Computed values

* CaGd₃Y₄N₈ (I4/mmm): r2SCAN meta-GGA magnetic moment 1.25 μB/atom
* Sr₇La₅Os₄O₂₄ (P1): r2SCAN meta-GGA formation energy -2.68 eV/atom
* RbCu(SH)2 (C2): r2SCAN meta-GGA magnetic moment 0.00 μB/atom
* Mg₁₅BeO₁₆ (P4₂/nmc): r²SCAN0 calculated band gap 4.29 eV
* Ba₂InSbTe₂ (Pnma): HSE06 hybrid DFT volume 38.1 Å³/atom
* Ba2FePdCuZnAs4 (Pccm): r2SCAN meta-GGA density 6.55 g/cm³, energy above competing phases 49 meV/atom, cohesive energy 3.69 eV/atom, states at Fermi level 0.32 per eV per atom
* CaNiSi (Pnma): r2SCAN meta-GGA formation energy -0.51 eV/atom
* GaTiO₃F(110) slab (P4/m): r2SCAN meta-GGA ionization potential 7.86 eV
* BiGaSe3 (Ama2): r²SCAN+rVV10 density 5.90 g/cm³, energy above competing phases 35 meV/atom, cohesive energy 3.25 eV/atom
* Zr₃Ge₂Sb₄ (Pmm2): r2SCAN meta-GGA volume 22.1 Å³/atom
* NaYP₂S₆ (C2): r²SCAN+rVV10 exfoliation energy 13.4 meV/Å²
* kyawthuite (BiSbO4) (C2/c): QSGW with the vertex band gap by QSGW with the vertex 5.13 eV, least direct gap by QSGW with the vertex 5.48 eV
* Ta4SiTe4 (P4/m): r²SCAN+rVV10 volume 29.5 Å³/atom [measured: Ta4SiTe4 (Pbam): volume 25.67 Å³/atom (diffraction)]
* RbGa₃O₅ (Pbcm), point defect Hᵢ: derived from the study of a defect (r²SCAN, against HSE06's band edges), and from the study of self-trapping (r²SCAN, with the carrier's self-interaction removed) cost of replacing a hole by a proton -1.46 eV
* Li₂Ca₂MgSn₂Te₆ (R3m): G0W0 with spin-orbit coupling calculated band gap 1.07 eV
* Hf5Au4 (I4/mmm): r2SCAN meta-GGA density 15.75 g/cm³, energy above competing phases 61 meV/atom, cohesive energy 5.54 eV/atom, states at Fermi level 0.63 per eV per atom